Calculated properties

We ran HSE06@PBE on a 2D slab of 2H ε-gallium(II) selenide (layer count 4) and found that its ionization potential (IP) is 5.5 eV. Measurements on GaSe (P-6m2) find an ionisation energy of 5.4 eV (ultraviolet photoemission in ultrahigh vacuum).
When a slab model of the (100) surface of hafnium dioxide (approximately 9 Å thick) is calculated with HSE06@PBE, the E_vac − E_CBM is 1.4 eV.
When Cs2PbGeCl6 [Fm-3m] is calculated with SevenNet-0+D3(BJ) (machine-learned potential), the mean atomic volume is 33 A^3/atom.
We ran PBEsol on a (10-10) slab of ε-tantalum mononitride [#189] (thickness t = 6.0 Å) and found that its E_vac − E_F is 3.7 eV. As measured, TaN (phase not stated) has a work function of 4.3 eV (film, approximate, gate metal).